Computed values

delta-GaSe in P63mc, sheet, 3 layers by PBE0@PBE → calculated lowest direct band-gap energy E_dir 2.611 eV; vs observed: GaSe (P63mc): band gap = 3.5 eV (film, 1 layer, 77 K, scanning tunnelling spectroscopy)
monoclinic PdTaNbS₆ in No. 8, 2D form, layer count 1 by PET-OMat-S (machine-learned potential) (remark: doubtful: it includes the strain energy of another functional's geometry) → formation energy per atom -0.83 eV/atom
hexagonal NbCo₆Ge₆ in No. 191, (101̄1) facet, t_film = 7.5 Å by DFT (PBEsol) → surface formation energy 1.80 J/m2
hexagonal Sc₃Al in No. 194 by SevenNet-0 (machine-learned potential) → formation energy per atom -0.30 eV/atom
Sc3In2N5, (100) film, about 9 Å thick ({211} on the underlying cubic axes) by DFT (PBEsol) → ionisation energy 3.71 eV
PbSnI4 in P2/m by PBE+D3(BJ) (remark: without LO-TO splitting) → highest-frequency Γ mode without LO–TO splitting 129 cm⁻¹
rhombohedral GeSb₂S₄ in No. 160, point defect I_S (site 2 of 4), 1 in every 16 substituted by rev-vdW-DF2 → lattice parameter a 3.880 Å, unit-cell edge length c 39.28 Å, mean dopant-site bond length (CN = 3) 3.121 Å, ΔV/V (per-atom volumes) 5.165 %
Sn2Ge2Se5S3, sheet by PBE+D3(BJ) (remark: doubtful: it includes the strain energy of another functional's geometry) → formation energy per atom -0.22 eV/atom
Al₆Te₃SeS₂, 2D form by HSEsol (remark: doubtful) → ionisation energy 5.61 eV
cubic yttrium dodecaboride (YB₁₂) in No. 225, (001) facet, t_film = 11.2 Å by r2SCAN meta-GGA → DOS within ~0.2 eV of EF 0.162 states/eV per atom
ScTaGe2Te2 in P4mm, Ga substituting for Ge, 1 in 8 by DFT (PBEsol) → substitution energy E_sub 0.07 eV
rhombohedral gallium arsenide (GaAs) in No. 166, (0001) facet, t_film = 6.7 Å by WC → calculated lowest direct band-gap energy E_dir 1.101 eV; vs observed: bulk GaAs (sphalerite, F-43m): band gap = 1.43 eV (at Γ)
TaNb2N3 in P-6m2 by DFT-LDA → DOS within ~0.4 eV of EF 0.114 states/eV per atom
triclinic MoTe₄Br in No. 2, 2D form, layer count 1 by PBE+D3(BJ) → EA 4.09 eV
TiMo in Cmmm, (010) surface, 11.6 Å film by DFT-LDA → work function 5.06 eV
paraelectric SbSI in Pnma, neutral Sb-on-S antisite, 24-atom cell, from the pure elements by vdW-DF-cx (remark: doubtful: it includes the strain energy of another functional's geometry) → formation energy 1.69 eV
orthorhombic Mo₂TaNbO₈ in No. 35 by DFT (PBE) → DOS within ~0.4 eV of EF 0.414 states/eV per atom, alloy formation enthalpy from the P4̄21m parent compounds MoTaO₄ and MoNbO₄ -2.236 meV per atom
orthorhombic Cd₂ZnTe₃ in No. 36, (110) facet, t_film = 4.4 Å by HSE06@PBE → ionisation energy 6.12 eV
cubic barium stannate in No. 221 by r2SCAN+D3(BJ) → bulk elastic modulus 168 GPa; vs observed: bulk modulus = 176 GPa (cubic perovskite, powder, 300 K, high-pressure synchrotron x-ray diffraction)
Sc₂In₃AlN₆, (010) surface slab, with a thickness of about 10 Å, orientation given in the ordered crystal's own axes by HSE03 → calculated lowest direct band-gap energy E_dir 1.060 eV
orthorhombic TaNbP₂ in No. 44, (010) facet, t_film = 6.7 Å by HSE06 hybrid DFT (remark: doubtful) → work function 5.07 eV
rock-salt strontium oxide, (001) facet, t_film = 13.0 Å by HSE06 hybrid DFT → EA 1.13 eV; vs observed: SrO (Fm-3m): electron affinity = 1 eV
monoclinic MoFeAl₆ in No. 12, (010) facet, t_film = 9.1 Å by DFT (PBEsol) (remark: doubtful) → surface formation energy 1.78 J/m2
monoclinic CSi₄ in No. 12, point defect C_Si× (site 2 of 4), silicon-rich, 30 atoms/cell by r2SCAN+rVV10 → formation energy -1.16 eV
PbHgTe2 in R3m, sheet, 3 layers by HSE06@PBE (remark: doubtful) → ionisation energy 5.22 eV
tetragonal CdZnTe₂ in No. 122 by DFT (PBE) → formation energy per atom -0.46 eV/atom
MgZnSiGeO6 in R3, neutral Ge-on-Mg antisite, 40-atom cell, from the pure elements by DFT (PBE) → formation energy 5.19 eV
rock-salt cesium iodide by DFT (PBE) → lattice parameter a 7.861 Å, density 3.553 g/cm3, mean nearest-neighbour distance 3.930 Å, minimum nearest-neighbour distance 3.930 Å; vs observed: a = 7.66 Å (β, rock-salt); CsI (phase not stated): density = 4.6525 g/cm³ (single crystal, 80 K)
monoclinic In₂GaAlP₄ in No. 6 by PET-OMAD-S (machine-learned potential) → alloy formation enthalpy from the Amm2 parent compounds In₃AlP₄ and Ga₃AlP₄ 19.00 meV per atom
trigonal CaZn₂As₂ in No. 164, (112̄0) facet, t_film = 8.4 Å by PBE+D3 → EA 3.33 eV
4H-lead iodide, 2D form, 2 layers thick by r2SCAN+D3(BJ) → mean nearest-neighbour distance 3.244 Å, out-of-plane distance between the outermost atoms 10.86 Å, mean layer spacing 7.105 Å
trigonal SnSi₅C₆ in No. 156, point defect Sb_Sn, 1 in every 4 substituted by DFT (PBEsol) → calculated maximum bandgap in the neighbourhood of the Fermi energy 1.273 eV, calculated HOMO-LUMO energy gap ΔEHL 0.000 eV